Calculated properties

crystal  symmetry  case  method  remark  result  measured
YTeCl  P63mc  (11-20) surface, 8.5 Å film  HSE06@PBE  -  electron affinity 3.01 eV  -
Hf₁₁AlN₁₆  P4̄m2  -  GGA-PBEsol  -  cell parameter a 6.315 angstrom; c 8.944 angstrom  -
D022-TiGa₃ (100)  I4/mmm  7.6 Å thick  PET-OMat-S (machine-learned potential)  -  γ_surf 1.35 J/m2  -
InSb  -  (110)-oriented film, about 9 Å thick, with arsenic in place of the outermost antimony  GGA-PBE  -  average nearest-neighbor distance ⟨dNN⟩ 2.744 angstrom; geometric thickness (center to center of the outermost atoms) 7.143 angstrom; nearest-neighbor distance between a substituted site and the rest of the film 2.687 angstrom  -
alpha-GeSe  Pnma  2D sheet, 4L  DFT-LDA  -  calculated energy gap 0.78 eV  GeSe (Pnma): band gap 1.26 eV (nanostructure, 4 layers, diffuse reflectance)
SrSi₂ (112̄0)  P3̄m1  7.9 Å thick  vdW-DF-cx  doubtful  DOS within ~0.2 eV of EF 0.333 states/eV per atom  -
AgInTe2  R3m  (11-20) surface, 4.7 Å film  GGA-PBE  -  VBM depth below vacuum 5.38 eV  -
TaWAl₆  P4/mmm  neutral antisite W on the Ta sublattice, 32-atom supercell, referenced to the pure elements  PET-MAD-S 1.6 (machine-learned potential)  -  energy of formation 0.59 eV  -